Calculated properties

| crystal | symmetry | functional | remark | energy of formation [eV per atom] | observed |
|---|---|---|---|---|---|
| monoclinic ordered Sn0.25Ge0.75S | C2/m, monoclinic | DFT (PBEsol) | - | -0.33 | - |
| orthorhombic SrZrSi2 | Amm2, orthorhombic | PET-OMat-S (machine-learned potential) | - | -0.43 | - |
| InGa3Al2N6 | Cm | DFT-LDA | doubtful: it includes the strain energy of another functional's geometry | -0.98 | - |
| tetragonal SrSiN2 | P4/nmm, tetragonal | DFT (PBEsol) | doubtful: it includes the strain energy of another functional's geometry | -0.98 | - |
| orthorhombic Na2SnBr3I3 | Fmm2, orthorhombic | DFT (PBE) | - | -0.97 | - |
| hexagonal VB2 (vanadium diboride) | P63/mmc, hexagonal | MACE-MPA-0 (machine-learned potential) | - | -0.60 | VB2 (P6/mmm): formation enthalpy = -48.7 kcal/mol (298 K) |
| monoclinic ordered Cd0.6Zn0.4S0.6Se0.4 | Cm, monoclinic | r2SCAN meta-GGA | - | -0.82 | - |
| hexagonal LuCo6Ge6 | P6/mmm, hexagonal | DFT (PBE) | - | -0.35 | - |
| tetragonal KLaHf2O6 | P4/mmm, tetragonal | PBEsol+D3(BJ)-ATM | - | -3.36 | - |
| cubic Heusler Mn3Ge | Fm-3m | DFT (PBE) | doubtful | -0.12 | - |
| monoclinic ordered Hf0.5Zr0.5Mo0.5W0.5O4 | P2, monoclinic | r2SCAN meta-GGA | doubtful: it includes the strain energy of another functional's geometry | -2.80 | - |
| cubic barium zirconate | - | SevenNet-l3i5 (machine-learned potential) | - | -3.23 | formation enthalpy = -1780 kJ/mol, or -3.689 eV/atom (298 K, Barin's thermochemical tables) |